- Mg2Fr4Se3S in Cm, No. 8: PBEsol0 calculated direct band gap 3.625 eV
- GaInB2As4 in P1, No. 1, +0.75% (001) biaxial strain: r²SCAN distance from indium to the furthest atom in its first coordination sphere 2.554 Å, out-of-plane strain ε⊥ for the (001) orientation -0.653 %
- BaPb5 in P6/mmm: HISS calculated band-gap energy 0.00 eV
- Ge6SSe4Te in P3m1, No. 156: DFT-LDA (remark: doubtful: it includes the strain energy of another functional's geometry) formation energy -0.19 eV per atom
- AlHf4C2As in P-6m2, No. 187: PET-OMat-S (machine-learned potential) formation energy -0.86 eV per atom
- Cr3TiC2N2 in C2/m, No. 12: GGA-PBEsol N(E) within ~0.2 eV of EF 0.448 states/eV per atom
- Cu2BiLaO4 in P-3m1, No. 164, same cell size and shape as LaYCu2O4: GAM directionally averaged hole effective mass (harmonic mean) 2.228 m_e, Voigt–Reuss–Hill shear modulus 19.53 GPa, Hill Young's modulus EH 55.49 GPa, C11 157.5 GPa, C12 79.20 GPa
- β-tin Si in I41/amd: HSE12 volume per atom 15.0 Å^3/atom; vs observed: Si (Fd-3m): volume 20.02 Å³/atom (diffraction)
- C2H6S6 in P21/c, No. 14: HSE06+D3(BJ) calculated band-gap energy 1.64 eV
- NbBiCa2O6 in C2/m, No. 12: TASK calculated band-gap energy 2.63 eV
- Al4GaN2P3 in R3m, No. 160: PET-OMat-S (machine-learned potential) Voigt–Reuss–Hill shear modulus 48.15 GPa, Hill Young's modulus EH 123.9 GPa, C11 151.3 GPa, C12 58.77 GPa, C13 58.01 GPa, C33 231.6 GPa
- Ba2Si3O8 in P21, +1.5% biaxial strain in the (001) plane, other dimensions held: GGA-PBEsol (remark: doubtful) directionally averaged hole effective mass (harmonic mean) 5.047 m_e
- MoV2 in P63/mmc, No. 194: GGA-PBEsol volume per atom 13.9 Å^3/atom
- metacinnabar (HgS), ε_[110] = +2.4%, uniaxial: GGA-PBEsol volume per atom 25.7 Å^3/atom; vs observed: unstrained HgS (F-43m): volume 25.05 Å³/atom (diffraction)
- Cu2SrSnSe4 in I-42m: r²SCAN electron effective mass m* 0.18 m_e
- Cr11Si5 in Pm-3m: r²SCAN (remark: doubtful) volume per atom 11.9 Å^3/atom
- Ag2PdF5 in C2/m, No. 12: vdW-DF3-opt2 (remark: doubtful: it includes the strain energy of another functional's geometry) formation energy -1.20 eV per atom
- HfTiGe in P-62m, +2% uniaxial strain along [11-20]: r²SCAN volume per atom 17.8 Å^3/atom
- C10H16N2O3Se4 in C2/c, No. 15: rVV10 lowest optical phonon frequency at Γ (imaginary shown as negative) 12.84 1/cm
- YFeIrSi2 in I-4m2: HISS+SOC volume per atom 15.4 Å^3/atom
- Bi2CF2 in P-3m1, No. 164: r²SCAN lowest optical phonon frequency at Γ (imaginary shown as negative) -98.85 1/cm
- Co7Nb in Fm-3m, No. 225: PET-OMat-S (machine-learned potential) bulk modulus K 171 GPa
- Ni9Mn2Hf in P4/mmm, No. 123, ε_[100] = -0.75%, uniaxial: r2SCAN+rVV10 calculated band-gap energy 0.00 eV
- Nb6NiCu in Pm-3: r2SCAN+rVV10 N(E) within ~0.2 eV of EF 1.268 states/eV per atom
- SnW2Se4Te2 in P3m1, No. 156: HSE N(E) within ~0.2 eV of EF 0.208 states/eV per atom
- V3Zr in P4/nmm, No. 129: r²SCAN C33 197.3 GPa, C44 4.80 GPa, Poisson's ratio (Voigt–Reuss–Hill average) 0.429, longitudinal sound velocity vl (polycrystalline) 5.035 km s⁻¹, transverse elastic wave velocity in the polycrystal 1.780 km s⁻¹, Debye temperature derived from elastic moduli 239.5 K
- ZrTeSe in P1, No. 1, P1 chemical order, 67% hetero-pairs: GGA-PBEsol volume per atom 23.3 Å^3/atom
- CuPd3Mg4 in Cmcm, No. 63: optPBE-vdW N(E) within ~0.4 eV of EF 0.351 states/eV per atom
- KSbI4 in C2/m, No. 12, +0.75% (100) biaxial strain: GLLB-SC calculated direct band gap 2.691 eV
- BeZn3S4 in P-43m: HSEsol calculated band-gap energy 3.98 eV
- PdCsO6Br in P312, No. 149, +0.75% (11-20) biaxial strain: vdW-DF-cx energy difference ΔE with respect to the unstrained lattice 0.486 meV atom⁻¹, mean in-plane stress (negative in compression) 0.712 GPa
- Sr3TiAl2O9 in P-3m1, +1% uniaxial strain along [0001]: CHGNet 0.3.0 (machine-learned potential) volume per atom 11.6 Å^3/atom